First-principles data

Crystal	Symmetry	System	measured	Theory	Average volume per atom [Å³ per atom]
titanium mononitride (TiN)	-	+2.4% biaxial strain in the (111) plane	unstrained TiN (Fm-3m): volume = 9.51 Å³/atom (diffraction)	PET-MAD-S 1.6 (machine-learned potential)	9.8
Nb2LiNaO6	R3	-1.6% uniaxial strain along [0001]	-	MACE-MPA-0 (machine-learned potential)	11.9